C<sub>5</sub>Si<sub>7</sub> (space group Cm, no. 8) was studied in PET-MAD-S 1.6 (machine-learned potential), where its ΔE<sub>f</sub> equals 0.3 eV atom⁻¹.
Within SevenNet-l3i5 (machine-learned potential), MgGa<sub>2</sub>O<sub>4</sub> (space group I4/mmm, no. 139) is found to have a ΔE<sub>f</sub> of -1.4 eV atom⁻¹.
Within PET-OMAD-S (machine-learned potential), TiMoSi4 (space group F222) is found to have a ΔE<sub>f</sub> of -0.6 eV atom⁻¹.
Within DFT-r2SCAN, BaAlGe (space group P-6m2) is found to have a ΔE<sub>f</sub> of -0.6 eV atom⁻¹.
SnSiO<sub>4</sub> (space group F-43m, no. 216) was studied in DFT-PBE, where its ΔE<sub>f</sub> equals -2.0 eV atom⁻¹.
BaSrHf2Ag4Bi4 (space group R3m, #160) was studied in DFT-PBEsol, where its ΔE<sub>f</sub> equals -0.1 eV atom⁻¹.
Within DFT (LDA), GaAlPSb (space group P3m1, no. 156) is found to have a ΔE<sub>f</sub> of -0.2 eV atom⁻¹.
Co<sub>2</sub>AgCu<sub>2</sub> (space group R-3m, no. 166) was studied in PET-OMat-S (machine-learned potential), where its ΔE<sub>f</sub> equals 0.2 eV atom⁻¹.
Within MS2, Sn2Pb3SeTe4 (space group Cm) (remark: doubtful: it includes the strain energy of another functional's geometry) is found to have a ΔE<sub>f</sub> of -0.3 eV atom⁻¹.
Within DFT-PBEsol, BiF3 (space group Fm-3m) (started as Fm-3m) is found to have a ΔE<sub>f</sub> of -2.2 eV atom⁻¹. As measured, it has a formation enthalpy of -904 kJ/mol (cubic).
NbTaCo<sub>2</sub> (space group P4/mmm, no. 123) was studied in DFT-PBE, where its ΔE<sub>f</sub> equals -0.1 eV atom⁻¹.
Ba2SbVO6 (space group I4/mmm) was studied in PBE+U, where its ΔE<sub>f</sub> equals -2.7 eV atom⁻¹.
Zn<sub>5</sub>S<sub>3</sub>Se<sub>2</sub> (space group R3m, no. 160) was studied in PBE+D3(BJ) (remark: doubtful: it includes the strain energy of another functional's geometry), where its ΔE<sub>f</sub> equals -0.8 eV atom⁻¹.
Fe<sub>2</sub>Si<sub>5</sub> (space group P4/mmm, no. 123) was studied in MACE-MPA-0 (machine-learned potential), where its ΔE<sub>f</sub> equals -0.3 eV atom⁻¹.
Within DFT-PBE, TaMnGa<sub>2</sub> (space group Cmmm, no. 65) (remark: doubtful: it includes the strain energy of another functional's geometry) is found to have a ΔE<sub>f</sub> of -0.1 eV atom⁻¹.
LiO<sub>3</sub>Cl (space group P2<sub>1</sub>/m, no. 11) was studied in MACE-MPA-0 (machine-learned potential), where its ΔE<sub>f</sub> equals -0.8 eV atom⁻¹. Experimentally, LiO3Cl (phase not stated) has a formation enthalpy of -88.2 kcal/mol (298 K).
Cs<sub>4</sub>Ge<sub>3</sub>S<sub>3</sub> (space group Fmm2, no. 42) was studied in optB88-vdW (remark: doubtful: it includes the strain energy of another functional's geometry), where its ΔE<sub>f</sub> equals -0.7 eV atom⁻¹.
ScAuGe (space group F-43m, no. 216) was studied in DFT-PBE, where its ΔE<sub>f</sub> equals -0.7 eV atom⁻¹.
Ga<sub>2</sub>PAs (space group Cm, no. 8) was studied in rSCAN, where its ΔE<sub>f</sub> equals -0.5 eV atom⁻¹.
Within SCAN, CuBiSe2 (space group R3m) (remark: doubtful: it includes the strain energy of another functional's geometry) is found to have a ΔE<sub>f</sub> of -0.1 eV atom⁻¹. When CuBiSe2 (phase not stated) is measured, the formation enthalpy is -105.9 kJ/mol (298 K, EMF).
Nd<sub>2</sub>Fe<sub>3</sub>CoSi<sub>4</sub> (space group P-4m2, no. 115) was studied in DFT-PBE, where its ΔE<sub>f</sub> equals -0.7 eV atom⁻¹.
Pb<sub>3</sub>SO<sub>6</sub> (space group Cmcm, no. 63) was studied in LAK (remark: doubtful: it includes the strain energy of another functional's geometry), where its ΔE<sub>f</sub> equals -1.6 eV atom⁻¹. Experiment gives Pb3SO6 (phase not stated) a formation enthalpy of -344 kcal/mol (298 K).
YTaO<sub>4</sub> (space group P-4m2, no. 115) was studied in DFT-PBEsol, where its ΔE<sub>f</sub> equals -3.2 eV atom⁻¹. As measured, YTaO4 (M' monoclinic, P2/c) has a formation enthalpy of -2067 kJ/mol (powder, 298 K, oxide melt solution calorimetry with literature oxide enthalpies).
CoSb<sub>6</sub>Se<sub>2</sub> (space group P-62m, no. 189) was studied in AM05 (remark: doubtful: it includes the strain energy of another functional's geometry), where its ΔE<sub>f</sub> equals 0.2 eV atom⁻¹.
La<sub>2</sub>CoP<sub>2</sub>Se (space group P-6m2, no. 187) was studied in MACE-MPA-0 (machine-learned potential), where its ΔE<sub>f</sub> equals -0.7 eV atom⁻¹.
Within DFT-r2SCAN, In<sub>3</sub>AlGa<sub>2</sub>S<sub>3</sub>Se<sub>3</sub> (space group Cm, no. 8) (remark: doubtful: it includes the strain energy of another functional's geometry) is found to have a ΔE<sub>f</sub> of -0.7 eV atom⁻¹.
B2 TiZn was studied in SevenNet-l3i5 (machine-learned potential), where its ΔE<sub>f</sub> equals -0.2 eV atom⁻¹.
rock-salt BP was studied in PBE+D3(BJ), where its ΔE<sub>f</sub> equals 0.5 eV atom⁻¹. Experimentally, BP (F-43m) has a formation enthalpy of -115 kJ/mol (give or take 0.024, from β-rhombohedral boron and white phosphorus, at 298 K, by fluorine combustion calorimetry).
As<sub>2</sub>P<sub>5</sub>Br<sub>3</sub> (space group Cm, no. 8) was studied in PBE+D3(BJ), where its ΔE<sub>f</sub> equals -0.1 eV atom⁻¹.
L12 Pt<sub>3</sub>Sn was studied in LAK, where its ΔE<sub>f</sub> equals -0.4 eV atom⁻¹. Experimentally, it has a formation enthalpy of -200 kJ/mol (give or take 0.022, at 298 K, by direct calorimetry).
SnSi<sub>4</sub>Ge<sub>5</sub> (space group I-4, no. 82) was studied in DFT-r2SCAN, where its ΔE<sub>f</sub> equals 0.0 eV atom⁻¹.
Sr3CoPtO6 (space group Cc) was studied in PBE+U, where its ΔE<sub>f</sub> equals -2.3 eV atom⁻¹.